Task: estimate the optB88-vdW result for SrMg2Bi2 in No. 139.
Answer: volume 30.9 Å³/atom

Task: estimate the LDA (VWN) result for Ti3Sn in P4/mmm.
Answer: DOS within ~0.2 eV of EF 1.509 states/eV per atom and average Fermi velocity 1.954 10⁵ m/s

Task: estimate the r2SCAN result for Ag2Cu2InSn in No. 107 (on the lattice of Pd2Cu2InSn).
Answer: average nearest-neighbor distance 2.643 Å and mean bond length between the Ag site and its 9 nearest neighbours 2.685 Å

Task: estimate the LDA result for SnSiO4 in No. 30 (remark: without LO-TO splitting).
Answer: maximum zone-center phonon frequency (no LO-TO splitting) 840 cm^-1

Task: estimate the PBEsol result for CsKNaLuF6 in No. 82.
Answer: conduction-band effective mass 0.50 m_e

Task: estimate the r²SCAN+D3(BJ) result for GaNbO4 in No. 63 (remark: without LO-TO splitting).
Answer: maximum zone-center phonon frequency (no LO-TO splitting) 918 cm^-1

Task: estimate the HSE06 result for orthorhombic Cd2SnO4 (+2.4% shear strain between [001] and [010]).
Answer: calculated Eg (direct) 2.121 eV, ΔE vs. the undeformed cell 1.284 meV/atom and shear stress 1.349 GPa

Task: estimate the r²SCAN+D3(BJ)-ATM result for cuprite Cu2O.
Answer: volume 12.6 Å³/atom
Experiment gives it a volume of 12.96 Å³/atom (diffraction).

Task: estimate the AFQMC result for BaMgAsH in P3m1.
Answer: cohesive energy Ec 3.173 eV/atom

Q: What does r2SCAN give for Al5P2As2Sb in No. 160 (remark: without LO-TO splitting)?
A: The maximum zone-center phonon frequency (no LO-TO splitting) is 455 cm^-1.

Task: estimate the PET-OMat-S (machine-learned potential) result for CaY3 in P-6m2.
Answer: enthalpy of formation 0.05 eV/atom

Q: What does PBEsol give for RaSr2Se3 in P-3m1 (+1% biaxial strain in the (11-20) plane)?
A: The ΔE vs. the undeformed cell is 1.625 meV/atom and the mean biaxial stress (tension positive) is 0.791 GPa.

Task: estimate the r2SCAN result for HfAs in P4/nmm (remark: doubtful).
Answer: product of resistivity and electron mean free path in the ab plane 9.890 10⁻¹⁶ Ω m² and ρλ along the c-axis 9.843 10⁻¹⁶ Ω m²

Q: What does HSE06 give for CsSbS2 in No. 166?
A: The enthalpy of formation is -0.63 eV/atom.

Task: estimate the HISS result for MoS3 in Imma.
Answer: DOS within ~0.4 eV of EF 0.452 states/eV per atom

Q: What does HSE06 give for TlCdPCl6 in No. 149?
A: The calculated electronic band gap is 3.33 eV.

Q: What does PBEsol give for Sr5AsP7 in No. 8 (remark: doubtful)?
A: The low-frequency dielectric constant is 18.8.

Q: What does PBEsol give for SrMgGa3 in No. 119 (remark: without LO-TO splitting)?
A: The maximum zone-center phonon frequency (no LO-TO splitting) is 248 cm^-1.

Q: What does PBEsol give for PdNiGe in No. 129 (+1% uniaxial strain along [001], other dimensions held)?
A: The resistivity ρ at 300 K is 12.5 uOhm cm.

Q: What does rVV10 give for Kr in P63/mmc (at 1 GPa)?
A: The volume is 37.4 Å³/atom.

Q: What does PET-OMat-S (machine-learned potential) give for BaZn4La in No. 216?
A: The incompressibility is 39 GPa.

Task: estimate the HSE06 result for Ac3LuO6 in No. 8.
Answer: Voigt–Reuss–Hill shear modulus 36.00 GPa, Hill-averaged Young's modulus 93.65 GPa, maximum zone-centre vibrational frequency of the computational cell 546.6 cm^-1, ΔE_mix vs. P-3m1 Ac2O3 and P-3m1 Lu2O3 48.28 meV/atom, isotropic Poisson ratio (VRH) 0.301 and polycrystalline P-wave velocity 3.728 km/s

Task: estimate the PBEsol result for Cs2ScAlTe4 in No. 5 (+3% biaxial strain in the (001) plane, other dimensions held).
Answer: frequency of the lowest Γ-point optical mode (negative values denote imaginary frequencies) 19.25 cm^-1, average high-frequency dielectric constant 4.737 and long-wavelength index of refraction (isotropic average) 2.176

Q: What does r2SCAN give for MgK2ZnF6 in No. 225 (remark: without LO-TO splitting)?
A: The maximum zone-center phonon frequency (no LO-TO splitting) is 526 cm^-1.

Q: What does PBEsol give for rock-salt NaBr (-1% uniaxial strain along [110])?
A: The frequency of the lowest Γ-point optical mode (negative values denote imaginary frequencies) is 136.5 cm^-1.

Task: estimate the HSE06 result for LaAlTe2 in No. 6.
Answer: unit-cell parameter a 4.473 Å, unit cell dimension b 4.406 Å, c lattice constant 6.320 Å, mass density 5.988 g/cm^3, average nearest-neighbor distance 2.863 Å and angle between the a and c axes of the conventional cell 110.4 °

Task: estimate the r²SCAN+SOC result for NbAu4 in No. 87.
Answer: DOS within ~0.4 eV of EF 0.695 states/eV per atom

Task: estimate the PBEsol result for ReRhCoSi in No. 216.
Answer: frequency of the lowest Γ-point optical mode (negative values denote imaginary frequencies) -95.95 cm^-1

Q: What does HISS+SOC give for Rb2CdSnCl6 in No. 148?
A: The calculated electronic band gap is 3.36 eV.

Q: What does r2SCAN give for Hf3MoSi2 in No. 65?
A: The frequency of the lowest Γ-point optical mode (negative values denote imaginary frequencies) is 99.84 cm^-1.

Q: What does PBEsol give for CsGaH2 in Cmcm (remark: doubtful)?
A: The low-frequency dielectric constant is 10.6.

Task: estimate the optB88-vdW result for V2In in No. 139 (+3% uniaxial strain along [001], other dimensions held).
Answer: calculated electronic band gap 0.00 eV